Task: estimate the RPBE result for tetragonal Hg3Rh8Sc6 (P4/mmm, #123) (compare: mixture).
Answer: volume in RPBE 18.19 Å³ per atom and formation energy in RPBE -0.650 eV per atom

Task: estimate the RPBE result for pyrochlore Ru4Pb4O13 (compare: elements).
Answer: volume in RPBE 13.63 Å³ per atom, formation energy in RPBE -0.938 eV per atom and largest moment on an atom in RPBE 0.70 μB

Q: What does RPBE give for triclinic Cs11Sb3O13 (P1, #1) (compare: mixture)?
A: The volume in RPBE is 33.41 Å³ per atom and the formation energy in RPBE is -1.350 eV per atom.

Task: estimate the RPBE result for orthorhombic Co3ErSi2 (Imma, #74) (compare: mixture) (remark: 4f levels left out).
Answer: volume in RPBE 13.75 Å³ per atom and formation energy in RPBE -0.679 eV per atom

Q: What does RPBE give for rhombohedral ScLuO2 (R-3m, #166) (compare: mixture)?
A: The volume in RPBE is 16.63 Å³ per atom and the formation energy in RPBE is -2.731 eV per atom.

Task: estimate the RPBE result for ErRu3Si2 (Imma) (compare: mixture) (remark: 4f levels left out).
Answer: volume in RPBE 16.22 Å³ per atom and formation energy in RPBE -0.646 eV per atom

Task: estimate the RPBE result for TiFeSb (F-43m) (compare: mixture).
Answer: volume in RPBE 18.19 Å³ per atom, formation energy in RPBE -0.334 eV per atom and largest moment on an atom in RPBE 1.43 μB

Q: What does RPBE give for chalcopyrite-type BeSiP2 (compare: mixture)?
A: The volume in RPBE is 17.19 Å³ per atom and the formation energy in RPBE is -0.378 eV per atom.

Task: estimate the RPBE result for monoclinic Nb4Ti2CaN10 (Cm, #8) (compare: mixture).
Answer: volume in RPBE 12.62 Å³ per atom and formation energy in RPBE -0.896 eV per atom

Task: estimate the RPBE result for TiRhAs (Pnma) (compare: structure).
Answer: volume in RPBE 15.50 Å³ per atom and formation energy in RPBE -0.829 eV per atom
Measurements on it find a volume of 14.88 Å³/atom (diffraction).

Task: estimate the RPBE result for monoclinic Li2GeO3 (lithium metagermanate) (C2/c, #15) (compare: mixture).
Answer: volume in RPBE 9.05 Å³ per atom and formation energy in RPBE -1.785 eV per atom
Measurements on Li2GeO3 (Cmc21) find a volume of 10.66 Å³/atom (diffraction).

Task: estimate the RPBE result for GaTiV2N2 (P63/mmc) (compare: mixture).
Answer: volume in RPBE 11.23 Å³ per atom, formation energy in RPBE -0.953 eV per atom and largest moment on an atom in RPBE 0.00 μB

Q: What does RPBE give for KCrP (P4/nmm) (compare: mixture)?
A: The volume in RPBE is 30.17 Å³ per atom, the formation energy in RPBE is -0.372 eV per atom and the largest moment on an atom in RPBE is 2.16 μB.

Q: What does RPBE give for monoclinic Ta2Hf3Ca4N10 (C2/m, #12) (compare: mixture)?
A: The volume in RPBE is 13.63 Å³ per atom and the formation energy in RPBE is -1.206 eV per atom.